{"formula": "Pd4Ni", "sg": "R-3m", "case": "spins ferromagnetic", "xc": "r2SCAN", "average volume per atom [Å3/atom]": 14.3}
{"formula": "CdSn3O4", "sg": "I4mm", "case": "at 8 GPa", "xc": "r2SCAN+D3(BJ)", "average volume per atom [Å3/atom]": 14.6}
{"formula": "Cd5Zn2S6Se", "sg": "R3m", "xc": "PET-OMAD-S (machine-learned potential)", "average volume per atom [Å3/atom]": 23.6}
{"formula": "monoclinic C18H16S2", "sg": "P2_1/c", "xc": "SevenNet-l3i5+D3(BJ) (machine-learned potential)", "average volume per atom [Å3/atom]": 9.9, "experiment": "volume = 10.58 Å³/atom (300 K, diffraction)"}